DFT results

Crystal, Space group, System, Theory, Remark, Result, measured
ZnSeSC₂O₆F₆, "R3, No. 146", -, HSE06+D3(BJ), -, effective mass of electrons 1.10 mₑ, -
SiGe4, R3m, -, PBEsol, -, minimum optical phonon frequency ω_min at the Γ point (imaginary modes negative) 47.32 1/cm; isotropic average of the lattice thermal conductivity tensor at 300 K 36.30 W/(m K); κ_lat ⊥ c at 300 K 41.22 W/(m K); average lattice thermal conductivity of the isotopically pure crystal at 300 K 41.25 W/(m K), -
calcium gold manganese silicide (CaAuMnSi₂), "I-4m2, No. 119", -, N12, -, minimum optical phonon frequency ω_min at the Γ point (imaginary modes negative) 126.5 1/cm, -
intermetallic Cs₂ZnSn, "Cmcm, No. 63", -, SCAN, -, average volume per atom 43.7 Å³ per atom, -
Ti2CoSi, F-43m, -, LDA, -, B0 178 GPa, -
θ-aluminium oxide, "C2/m, No. 12", uniaxial strain ∥ [010]: -0.5%, HSE06, -, calculated lowest direct bandgap 6.912 eV, unstrained Al2O3 (R-3c): band gap 8.8 eV
intermetallic Ba₂AuCu, "P4/mmm, No. 123", -, rev-vdW-DF2, -, calculated band-gap energy 0.00 eV, -
CaGeS₂, "Pm, No. 6", -, PBEsol, -, minimum optical phonon frequency ω_min at the Γ point (imaginary modes negative) 79.69 1/cm, -
LiSePS, Pm, -, HSE06, -, B0 31 GPa, -
intermetallic BaIr₂Cu, "R3m, No. 160", "(0001)-plane biaxial strain: -3.6%, cell clamped out of plane", PET-OMat-S (machine-learned potential), without LO-TO splitting, highest Γ-point phonon frequency 239 1/cm, -
ordered Sn₀.₅Ge₀.₅O₂, "Pmmm, No. 47", "+4.5% strain along the [100] axis, no transverse cell relaxation", DD-r²SCANH, -, calculated lowest direct bandgap 2.981 eV, -
strontium ruthenium gallium nitride (Sr₂RuGaN), "P4/mmm, No. 123", -, LDA, -, average volume per atom 20.7 Å³ per atom, -
CuInO₂ (copper indium oxide), "R-3m, No. 166", keeping the CuTlO₂ lattice, HSE06, -, minimum optical phonon frequency ω_min at the Γ point (imaginary modes negative) 120.9 1/cm, -
HfZr₂Se₃Te₃, "Cm, No. 8", -, r²SCAN+rVV10, -, average volume per atom 28.6 Å³ per atom, -
Hf2TiN3, I4/mmm, -, vdW-DF-cx, -, "near-Fermi-level density of states (DOS, window half-width ≈ 0.2 eV) 0.330 states/eV per atom", -
ordered Cd₀.₅Mg₀.₅Se₀.₂₅Te₀.₇₅, "R3m, No. 160", -, TASK, -, effective mass of electrons 0.20 mₑ, -